zinc-blende InP [F-43m], -1% uniaxial strain along [111] by Vashishta (force field) => volume 25.2 Å³ per atom; vs expt.: unstrained InP (F-43m): volume = 25.41 Å³/atom (diffraction)
B₂PSb [No. 115], under 4 GPa pressure by PET-OMat-S (machine-learned potential) => volume 14.3 Å³ per atom
D022-TiGa₃, +1% biaxial strain parallel to (001) by SevenNet-l3i5 (machine-learned potential) => volume 16.1 Å³ per atom; vs expt.: unstrained TiGa3 (I4/mmm): volume = 15.67 Å³/atom (diffraction)
Pb₄TeS₃ [No. 221] by LDA => volume 27.1 Å³ per atom
SrGaGeH [No. 156] by MACE-MPA-0 (machine-learned potential) => volume 19.2 Å³ per atom
ZnTe [No. 216], +3% biaxial strain parallel to (001) by PBEsol => volume 28.5 Å³ per atom; vs expt.: unstrained ZnTe (F-43m): volume = 28.22 Å³/atom (diffraction)
B2 YZn [Pm-3m] by SevenNet-0 (machine-learned potential) => volume 23.0 Å³ per atom; vs expt.: volume = 22.90 Å³/atom (diffraction)
zinc-blende CdTe by r2SCAN+D3(BJ) => volume 34.7 Å³ per atom; vs expt.: volume = 34.01 Å³/atom (diffraction)